Calculated properties

* rock-salt CsCl [Fm-3m]: WC atomic volume 41 Å^3/atom; vs measured: volume = 43.24 Å³/atom (diffraction)